First-principles data

BeH2 [I-42d] by B1WC → atomic volume 8 Å³ per atom; vs observed: BeH2 (Ibam): volume = 8.09 Å³/atom (diffraction)
B2 FeAl by r2SCAN → atomic volume 12 Å³ per atom; vs observed: volume = 12.32 Å³/atom (diffraction)
BaSrAg2P2 [P-3m1], (0001) in-plane biaxial strain of -3.6% by PBEsol+SOC → atomic volume 23 Å³ per atom
PtPdGe4 [P4/mmm] by HSE06 → atomic volume 18 Å³ per atom
Cd4HgSSeTe3 [Cm] by SevenNet-0 (machine-learned potential) → atomic volume 33 Å³ per atom
ordered Sn0.25Si0.75 [Cm], (001) in-plane biaxial strain of +3% by LDA → atomic volume 23 Å³ per atom
LaYSbBi [Cm] by PBEsol → atomic volume 32 Å³ per atom
Cd2B [P-3m1] by LDA → atomic volume 16 Å³ per atom
CaRh3InGe [P-6m2] by HSE06 → atomic volume 18 Å³ per atom
Hf3FeRh2 [P4/mmm] by SevenNet-0 (machine-learned potential) (remark: doubtful: it relaxed to a cell whose proportions differ from the given one's by over 8%) → atomic volume 17 Å³ per atom
RbMg4P2Bi [R-3m] by PET-MAD-S 1.6 (machine-learned potential) → atomic volume 27 Å³ per atom
MoSi4C5 [P3m1] by PBEsol → atomic volume 11 Å³ per atom
NbMoRu [P4/nmm] by HSE12s → atomic volume 16 Å³ per atom
Li2CrO2 [P-3m1] by r2SCAN+rVV10 (remark: not the ground state) → atomic volume 13 Å³ per atom
GaAl2BP4 [R3m], (0001) in-plane biaxial strain of +1.2% by PBEsol → atomic volume 18 Å³ per atom
TiGaSb [P4/nmm] by r2SCAN+SOC → atomic volume 19 Å³ per atom